Calculated properties

AgEu [Pnma] was studied in PBEsol, where its longitudinal sound velocity v<sub>l</sub> (polycrystalline) equals 2.831 km s⁻¹, its transverse acoustic velocity v<sub>T</sub> in polycrystalline form equals 1.476 km s⁻¹ and its θ<sub>D</sub> from the mean sound velocity equals 163.8 K.
Within HSE06, Cd<sub>3</sub>Be<sub>2</sub>Se<sub>4</sub>Te [Imm2] is found to have a computed smallest direct gap of 1.501 eV.
PbTiSr<sub>2</sub>O<sub>6</sub> [R-3] was studied in PBEsol, where its CBM effective mass equals 0.50 m_0.
Within r²SCAN, CoHf<sub>2</sub>Si<sub>2</sub> [C2/m] (biaxial ε<sub>∥</sub> = +1.5%, (001) plane) is found to have a mean atomic volume of 15.6 Å³ per atom.
Tb3ZrAs4 [Cmmm] was studied in HSE06, where its magnetic moment equals 2.26 Bohr magnetons per atom.
Within MEAM (force field), Co<sub>3</sub>Mn [R-3m] is found to have a mean atomic volume of 11.2 Å³ per atom.
Within r²SCAN, PbSnIn<sub>2</sub>Cu<sub>8</sub>Sb<sub>4</sub> [Cmmm] is found to have a mean atomic volume of 19.8 Å³ per atom.
Ni<sub>7</sub>Pd<sub>2</sub>Fe<sub>2</sub>Mn [Pmm2] (biaxial ε<sub>∥</sub> = -1.5%, (001) plane) was studied in PBEsol, where its magnetic moment equals 1.17 Bohr magnetons per atom.
PtNbZr<sub>2</sub>S<sub>8</sub> [Imm2] was studied in r2SCAN+D3(BJ)-ATM, where its mean atomic volume equals 21.2 Å³ per atom.
Within PBEsol, Zn<sub>5</sub>Mg<sub>2</sub>Se<sub>2</sub>Te<sub>5</sub> [R3m] is found to have a CBM effective mass of 0.12 m_0.
Pt5Co2Sn [I4/mmm] (on the lattice of Ni5Co2Sn) was studied in PBEsol, where its magnetic moment equals 0.47 Bohr magnetons per atom.
Within r²SCAN, IrPt4 [Immm] (remark: doubtful: it includes the strain energy of another functional's geometry) is found to have a formation enthalpy of 0.06 eV/atom.
Zn2GaAl [C2/m] (-1.2% biaxial strain in the (001) plane) was studied in LDA (remark: doubtful: the k-mesh, or the interpolation on it, may be too coarse), where its density of states within about 0.2 eV of the Fermi energy equals 0.274 states/eV per atom and its average v<sub>F</sub> equals 14.21 10⁵ m/s.
CdLi<sub>2</sub>SiSe<sub>4</sub> [Pmn2<sub>1</sub>] was studied in r²SCAN, where its formation enthalpy equals -0.98 eV/atom.
CsRb2MnO4 [I-42m] was studied in r²SCAN, where its formation enthalpy equals -1.83 eV/atom.
MgTl<sub>2</sub>Cl<sub>2</sub>I<sub>2</sub> [I4/mmm] (at a pressure of 1.5 GPa) was studied in HSE06, where its cell parameter a equals 4.932 Å, its lattice parameter c equals 17.61 Å, its ρ<sub>calc</sub> equals 5.877 g/cm³, its mean nearest-neighbour distance equals 2.880 Å and its avg. NN distance at the Tl site (9 neighbors) equals 3.483 Å.
SrFeSb2O6 [R3] was studied in HSE06 (remark: doubtful: the run may have ended in a false, metastable or unconverged electronic or spin state), where its mean atomic volume equals 15.1 Å³ per atom.
In the lab, MoWS4 (alloy, P63/mmc) shows a band gap of 1.4 eV (photoluminescence at ambient conditions). MoWS<sub>4</sub> [P-6m2] was studied in HSE06+D3(BJ), where its computed bandgap energy equals 1.47 eV.
Within N12, Co<sub>2</sub>TaMg [Fm-3m] is found to have a magnetic moment of 0.22 Bohr magnetons per atom.
Within HSE12, Ga<sub>3</sub>Cd<sub>2</sub>ZnV [C2/m] is found to have a computed bandgap energy of 0.00 eV.
Within LDA, In2HfSiO7 [Cm] (+1.6% uniaxial strain along [001], other dimensions held) is found to have a computed bandgap energy of 2.62 eV.
Al<sub>2</sub>In<sub>2</sub>BP<sub>5</sub> [Cm] was studied in PET-MAD-S 1.6 (machine-learned potential), where its bulk modulus B<sub>0</sub> equals 84 GPa.
Hf<sub>3</sub>Te<sub>4</sub> [R-3m] was studied in vdW-DF3-opt1 (remark: doubtful: it includes the strain energy of another functional's geometry), where its formation enthalpy equals -0.51 eV/atom.
CuGdF<sub>6</sub> [R-3m] was studied in r2SCAN0, where its magnetic moment equals 1.12 Bohr magnetons per atom.